Computed values

crystal; symmetry; system; measured; theory; remark; result
tetragonal Cu6InSn; P4/mmm; +1% biaxial strain in the (001) plane; -; PW91; -; "DOS within ~0.2 eV of EF 0.305 states/eV per atom; avg. in-plane stress (+ = tension) 1.323 GPa"
Br2Cl3F3; Cm; -3.6% uniaxial strain along [010], other dimensions held; -; PBE+D3(BJ); doubtful; direction-averaged hole mass mh (harmonic mean) 3.182 m0
Ag3Cu2Cl5; C2/m; -3% biaxial strain in the (010) plane; -; GGA-PBEsol; -; "unit-cell edge length a 12.76 Å; b-axis lattice constant 4.193 Å; c-axis lattice parameter 8.602 Å; volumetric mass density 5.132 g/cm³; average nearest-neighbour interatomic distance 2.387 Å; minimum distance from Cl to its nearest neighbors 2.260 Å"
rhombohedral WAl; R-3m; -; -; LDA; -; "DOS within ~0.2 eV of EF 0.565 states/eV per atom; average vF 5.861 10⁵ m/s"
rutile titanium dioxide; P42/mnm; -; band gap = 3.1 eV (rutile, nominal reported gap); PBEsol0; -; theoretical band gap Eg 4.04 eV
rhombohedral ordered Mg0.2Zn0.8O; R3m; +4.5% biaxial strain in the (0001) plane; -; GGA-PBE; -; average electron effective mass 0.15 m0
monoclinic In2Ga8As5Sb5; Cm; +2% biaxial strain in the (001) plane, other dimensions held; -; GGA-PBEsol; doubtful; strain energy 8.286 meV per atom
rhombohedral Ge2Bi2Te5; R3m; +1.5% biaxial strain in the (0001) plane; -; rev-vdW-DF2; -; out-of-plane strain ε⊥ for the (0001) orientation -1.234 %
tetragonal CdSnO2; P4mm; at 2 GPa; -; r²SCAN+D3(BJ); -; cell volume per atom 15.9 Å^3/atom
AlGa2N3; Cc; -; -; revPBE; doubtful: it includes the strain energy of another functional's geometry; heat of formation -0.54 eV per atom
Ba5SnO6; -; 2D form; -; r²SCAN; -; average electron effective mass 1.03 m0
hexagonal Ru2Co; P63/mmc; -; -; WC; doubtful; magnetic moment 0.36 Bohr magnetons per atom
rhombohedral ordered HgS0.2Te0.8; R3m; -; -; Stillinger-Weber (force field); -; bulk modulus B 46 GPa
monoclinic hafnium oxide; P21/c; -; smallest direct gap = 5.61 eV (monoclinic, powder, 300 K, diffuse reflectance); LDA; -; theoretical Eg (direct) 3.959 eV
trigonal HfRu3Nb2N6; P3m1; -; -; GGA-PBE; -; DOS within ~0.4 eV of EF 0.447 states/eV per atom
trigonal ordered AlAs0.5Sb0.5; P3m1; -; -; PET-OMat-S+D3(BJ) (machine-learned potential); -; cell volume per atom 25.9 Å^3/atom
La2Tl2V3O10; I4/mmm; -; -; r²SCAN; -; magnetic moment 0.18 Bohr magnetons per atom
w-boron nitride; -; -; bulk modulus = 390 GPa (wurtzite, angle-dispersive XRD); LDA; -; bulk modulus B 394 GPa
fcc iron; -; -; volume = 11.58 Å³/atom (diffraction); SevenNet-l3i5 (machine-learned potential); -; cell volume per atom 10.7 Å^3/atom
trigonal AuCuSn2; P-3m1; -0.8% biaxial strain in the (0001) plane; -; LDA; -; "DOS within ~0.2 eV of EF 0.307 states/eV per atom; average vF 11.67 10⁵ m/s; strain energy 1.399 meV per atom; avg. in-plane stress (+ = tension) -1.468 GPa"
HfSnC2; P3m1; -; -; PET-OMat-S (machine-learned potential); without LO-TO splitting; highest-frequency Γ mode without LO–TO splitting 658 1/cm
rhombohedral IGZO; R3m; +0.75% biaxial strain in the (0001) plane; InGaZnO4 (R-3m): density = 6.1 g/cm³ (single crystal, epitaxial film, X-ray reflectivity); GGA-PBE; -; "unit-cell edge length a 3.381 Å; c-axis lattice parameter 25.92 Å; volumetric mass density 6.092 g/cm³; average nearest-neighbour interatomic distance 2.012 Å; minimum distance from In to its nearest neighbors 2.222 Å; longest center-to-vertex distance in the In coordination polyhedron 2.228 Å"
cubic ordered Ta3Ge0.5Si0.5; Pm-3; -; -; r²SCAN+rVV10; -; DOS within ~0.2 eV of EF 0.988 states/eV per atom
cubic perovskite cesium germanium iodide; -; -; -; TPSS; -; average electron effective mass 0.11 m0
orthorhombic K2MgCrF7; Imma; -; -; PBE+U; -; magnetic moment 0.27 Bohr magnetons per atom
orthorhombic Ga2BAs3; Imm2; -1% biaxial strain in the (010) plane; -; GGA-PBE; -; lowest q = 0 optical phonon frequency ν_opt (minus sign if imaginary) 74.18 1/cm
Cu3Au-type MnPt3; -; -; -; GGA-PBEsol; without LO-TO splitting; highest-frequency Γ mode without LO–TO splitting 210 1/cm
CdMgSe2; Cm; -; -; GGA-PBEsol; -; cell volume per atom 27.2 Å^3/atom
orthorhombic CrGeAs; Pbca; -; -; GGA-PBE; -; magnetic moment 0.93 Bohr magnetons per atom
SrO; Fm-3m; on the lattice of BaO; -; revPBE+D3(BJ); -; elastic stiffness coefficient c44 49.21 GPa
monoclinic V3Mn3Sn2; Pm; at 5 GPa; -; AM05; -; "DOS within ~0.2 eV of EF 0.860 states/eV per atom; spin polarization near the Fermi level 4.32 %; maximum local spin moment 1.488 μB"
tetragonal MnCoPd3Ni3; P-4m2; -; -; GGA-PBEsol; -; "DOS within ~0.2 eV of EF 1.086 states/eV per atom; spin polarization near the Fermi level -67.96 %; maximum local spin moment 3.481 μB"